First-principles data

According to AMSET without the carriers' screening of phonons (r²SCAN's bands fitted to HSE06's, with spin-orbit coupling), Mg<sub>2</sub>HgZn<sub>2</sub>Se<sub>5</sub> (space group C2, No. 5) (temperature: 900, bands: hse06, carriers: electrons, doping: 19) has a μ<sub>n</sub> at 900 K from AMSET of 45 cm2/V·s, an AMSET-calculated n-type mobility at 900 K along the axis with the second-highest mobility of 46 cm2/V·s, a Fröhlich scattering fraction for electrons in the impurity-free crystal at 900 K of 97 %, an electron POP scattering rate at 900 K (undoped crystal) of 189.9 per ps, an AMSET-calculated mobility at 900 K for an electron concentration of 10¹⁹ cm⁻³ of 40 cm2/V·s and a σ (AMSET, n<sub>e</sub> = 10¹⁹ cm⁻³, T = 900 K) of 65 S/cm.
At the DD-r²SCANH with spin-orbit coupling level, Sb<sub>3</sub>AsS<sub>6</sub> (space group Pmn2<sub>1</sub>, No. 31) shows a calculated band gap of 1.53 eV.
According to r²SCAN, for the best-conducting or the mean polarisation, Ca<sub>3</sub>ZnSi<sub>2</sub> (space group Pnma, No. 62) (remark: above a zero of ε1 at 0.61 eV that is too damped to count) has an energy ħω_pl of the lowest plasma resonance (highest-conductivity or mean polarisation) of 12.75 eV.
Experiment gives CuGaTe2 (I-42d) a thermal conductivity of 8 W/(m K) (polycrystal, 295 K, laser flash with Dulong-Petit heat capacity). According to r²SCAN+rVV10, chalcopyrite copper gallium telluride (temperature: 300, grain: 2) has a phonon thermal conductivity κ<sub>ph</sub> in the direction where it is highest, from the Boltzmann equation with r2SCAN at room temperature of 13.20 W m-1 K-1, a mean κ<sub>lat</sub> at room temperature with no phonon–isotope scattering (r2SCAN phonon BTE) of 13.47 W m-1 K-1, a four-phonon contribution to the total scattering rate of heat-carrying phonons at room temperature (BTE, r2SCAN) of 15.5 %, a phonon mean free path at which the normalized cumulative κ<sub>L</sub> reaches 0.5 (BTE with r2SCAN, T = 300 K) of 197.2 nm, a κ<sub>ph</sub>,a (300 K, r2SCAN BTE) of 13.19 W m-1 K-1 and a phonon thermal conductivity along b at room temperature from r²SCAN Boltzmann transport calculations of 13.19 W m-1 K-1.
According to r²SCAN, Hf<sub>6</sub>ON<sub>2</sub> (space group P-31m, No. 162) has an enthalpy of formation of -1.54 eV per atom.
According to r²SCAN+rVV10, the (111) facet of MgIn<sub>2</sub>Ge<sub>2</sub> (space group P4/mbm, No. 127) has a work function Φ of 3.93 eV.
At the r²SCAN level, the (10-17) facet of In<sub>3</sub>Te<sub>2</sub> (space group R-3m, No. 166) (remark: perhaps lowered by a distortion) shows a γ<sub>surf</sub> of 0.13 J/m2.
According to the Bethe-Salpeter equation for an X-ray absorption spectrum (on r²SCAN's bands), IrSbS (space group Pca2<sub>1</sub>, No. 29) has a S K-edge XANES first-peak cross section (BSE) of 0.35 Mb.
At the r²SCAN level, the (311) facet of C15 LaMg<sub>2</sub> shows a work function Φ of 3.26 eV.
According to r²SCAN+rVV10, YScSe<sub>3</sub> (space group Cmcm, No. 63) has a modulus of rigidity of 35 GPa and a Young's modulus (Y) of 90 GPa.
According to r²SCAN, Y7In3N2 (space group Cmmm) has a modulus of rigidity of 52 GPa and a Young's modulus (Y) of 127 GPa.
At the isotropic Eliashberg theory in r²SCAN level, Ta<sub>2</sub>V<sub>3</sub>Si (space group P6<sub>3</sub>/mmc, No. 194) shows a superconducting critical temperature T<sub>c</sub> (isotropic Migdal–Eliashberg, r2SCAN) of 9.1 K.
According to r²SCAN+U, Cu2CoO4 (space group C2/m) has a maximum local magnetic moment of 2.48 μ_B, a magnetization of 0.00 T and an E(lowest non-FM order) − E(FM) of -119 meV per magnetic atom.
At the r²SCAN level, SiPN3 (space group Cc) shows a calculated band gap of 4.89 eV.
As measured, UN2 (Fm-3m) has a volume of 12.40 Å³/atom (diffraction). According to r²SCAN, fluorite-type uranium dinitride has a volume of 12.2 Å³ per atom.
According to r²SCAN, Tl2S3 (space group Cc) has a modulus of rigidity of 9 GPa and a Young's modulus (Y) of 24 GPa.
At the Boltzmann equation in the hybrid HSE06, with Al's mass set to 69.7 level, In<sub>2</sub>AlP<sub>3</sub> (space group I-4m2, No. 119) (temperature: 300, mass of: Al, mass: 69.7) shows an orientationally averaged κ<sub>ph</sub> at room temperature from the BTE with HSE06 force constants and an artificial mass for one element of 46.57 W m-1 K-1, a κ<sub>L</sub> along the highest-κ<sub>L</sub> direction with one element's mass modified (BTE, HSE06, 300 K) of 52.38 W m-1 K-1, a lattice thermal conductivity along the least conductive direction at room temperature (BTE, HSE06, atomic mass of one element changed) of 34.96 W m-1 K-1, a HSE06 BTE anisotropy factor of κ<sub>lat</sub> (max/min over directions) at room temperature with the mass of one atomic species changed of 1.50, a directionally averaged lattice thermal conductivity of the isotopically pure crystal at room temperature from the Boltzmann transport equation using HSE06, with an altered atomic mass for one element of 46.92 W m-1 K-1 and a mean relative phonon linewidth at room temperature (BTE, HSE06, one element's mass changed) of 0.27 %.
At the r²SCAN+U with independent particles and r²SCAN+U's gap level, Sr<sub>4</sub>Ni<sub>3</sub>O<sub>9</sub> (space group P321, No. 150) shows a variation of the optical absorption onset with polarisation of 0.05 eV, an ε<sub>∞</sub> (IPA) of 5.87, a linear absorption coefficient at a wavelength of 589 nm of 7.99 per μm and a maximum theoretical power conversion efficiency (PCE) of a solar absorber layer 50 nm thick of 14.6 %.
According to DD-RSH-CAM with spin-orbit coupling, Sr2AlO3F (space group P4/nmm) has a calculated difference between the lowest direct and fundamental band gaps (E<sub>dir</sub> − E<sub>g</sub>) in DD-RSH-CAM of 0.81 eV.
According to r²SCAN+U+rVV10, quasi-harmonic to first order, K<sub>2</sub>Mn<sub>3</sub>Br<sub>8</sub> (space group R-3m, No. 166) has a mean linear thermal expansivity α (r2SCAN+U, T = 300 K) of 22.1 ppm/K, a Grüneisen γ (r²SCAN+U, 300 K) of 1.06 and a (∂p/∂T)_V (300 K, r2SCAN+U) of 1.37 MPa/K.
According to GGA-PBEsol, Pd<sub>2</sub>InTe (space group P-6m2, No. 187) has a bulk modulus B<sub>0</sub> of 115 GPa.
According to r²SCAN, SmPtSi (space group I4<sub>1</sub>md, No. 109) (remark: 4f levels left out) has a calculated band gap of 0.00 eV.
At the G0W0 with the Wannier-Mott model (from r²SCAN) level, CdAl<sub>4</sub>Sb<sub>4</sub>S (space group Cm, No. 8) (remark: with the binding by the Wannier-Mott model) shows a calculated G0W0+BSE optical gap of 2.05 eV and a lowest G₀W₀-BSE excitation energy at Q = 0 of 2.05 eV.
At the HSE level, Bi<sub>2</sub>SeS<sub>2</sub> (space group R-3m, No. 166) shows a calculated smallest valence-to-conduction band separation at the same k-point of 1.88 eV, a calculated SOC-corrected band gap of 0.94 eV, a ρ of 6.22 g cm⁻³ and an E<sub>hull</sub> (compound itself excluded from the hull) of 35 meV/atom.
According to r²SCAN, Mn<sub>2</sub>VO<sub>5</sub> (space group Pnma, No. 62) has a volume of 12.1 Å³ per atom.
According to r²SCAN, Cu3PTe2S2 (space group Pmn21) has a bulk modulus B<sub>0</sub> of 66 GPa.
At the r²SCAN level, the (100) surface of Ti3W2O12 (space group Pbcn) shows a γ<sub>surf</sub> of 0.67 J/m2.
According to r²SCAN+U, FePtO4 (space group I41md) has an enthalpy of formation of -1.04 eV per atom.
At the r²SCAN level, Sr2InAl3 (space group Cm) shows a volume of 26.2 Å³ per atom.
At the r²SCAN+U level, CaB<sub>2</sub>O<sub>4</sub> (calcium metaborate) (space group P2<sub>1</sub>/c, No. 14) shows a calculated smallest valence-to-conduction band separation at the same k-point of 7.24 eV.
At the r²SCANh level, Nd<sub>2</sub>TiO<sub>5</sub> (space group Pnma, No. 62) (remark: 4f levels left out) shows a calculated smallest valence-to-conduction band separation at the same k-point of 4.97 eV and a calculated SOC-corrected band gap of 4.85 eV.
At the r²SCAN level, NaLaScSbO<sub>6</sub> (space group P2<sub>1</sub>, No. 4) (temperature: 300) shows a c-axis lattice thermal conductivity at room temperature from the Boltzmann transport equation with r2SCAN of 2.39 W m-1 K-1.